Compound	Space group	Case	lab value	Functional	Remark	Result
CrN	I4/mmm	-	CrN (Pnma): bulk modulus = 243 GPa (zero-pressure modulus from compression)	PBEsol	-	K_0 276 GPa
rhombohedral Cu5Ge2	R-3m	-	-	r2SCAN	doubtful: it includes the strain energy of another functional's geometry	E_f 0.1 eV atom⁻¹
tetragonal CaCo2PAs	I4mm	-	-	PBEsol	-	crystal density 5.960 g/cm3; nearest-neighbor distance averaged over all atoms 2.383 Å; cell parameter a 3.868 Å; lattice parameter c 9.828 Å; ⟨d_NN⟩ (Co site, 4-fold coordination) 2.254 Å
rhombohedral Sn2Bi2Te5	R3m	-	-	SCAN	doubtful: so small a gap may close between the k-points	calculated E_g 0.0 eV
Mn2SeSO8	Amm2	+2% biaxial strain in the (001) plane	-	r2SCAN	-	calculated E_g 1.7 eV
trigonal Zr10AlGaSn6	P-31m	-	-	PBE	-	electronic density of states near the Fermi level (within about 0.4 eV) 0.624 states/eV per atom
hexagonal KCaCO3F	P-6m2	fixed KSrCO3F cell	-	r2SCAN	-	lowest zone-center optical phonon frequency (negative if imaginary) -41.26 1/cm; average ε_∞ 2.230; static refractive index n(0) averaged over directions 1.493; optical birefringence (extraordinary minus ordinary) -0.116
rhombohedral K5F3Cl2	R-3m	under an applied pressure of 3 GPa	-	PBEsol	-	direction-averaged hole mass m_h (harmonic mean) 1.996 m_e